Computed values

According to rigid-ion Morse (force field), rutile SnO2 in P42/mnm (-1% biaxial strain in the (001) plane) has a mean atomic volume of 11.8 Å3/atom. As measured, unstrained SnO2 (P42/mnm) has a volume of 11.92 Å³/atom (diffraction).
According to SevenNet-0 (machine-learned potential), Cd2SeTe in R3m (-1.2% biaxial strain in the (0001) plane) has a mean atomic volume of 32.7 Å3/atom.